{"formula": "FeCo2Rh", "sg": "I-4m2", "xc": "LDA", "remark": "doubtful", "volume [Å³/atom]": 10.8}
{"formula": "IrY3", "sg": "Cmcm", "case": "external pressure of 6 GPa", "xc": "PBEsol", "volume [Å³/atom]": 23.7}
{"formula": "GaAlS3", "sg": "Cmc21", "case": "-0.75% biaxial strain in the (010) plane", "xc": "rev-vdW-DF2", "volume [Å³/atom]": 19.4}
{"formula": "BiSb3P4S4", "sg": "P1", "xc": "vdW-DF2", "volume [Å³/atom]": 31.0}
{"formula": "AlRbSbH", "sg": "P63mc", "xc": "r²SCAN", "volume [Å³/atom]": 27.6}
{"formula": "orthorhombic lanthanum tantalate", "case": "uniaxially strained by +3% along [100]", "xc": "PBEsol", "volume [Å³/atom]": 13.6, "measured": "unstrained LaTaO4 (Cmc21): volume 13.63 Å³/atom (diffraction)"}
{"formula": "InAl2N2P", "sg": "P3m1", "xc": "r²SCAN", "volume [Å³/atom]": 15.2}
{"formula": "β-germanium nitride", "xc": "HSE06", "volume [Å³/atom]": 12.3}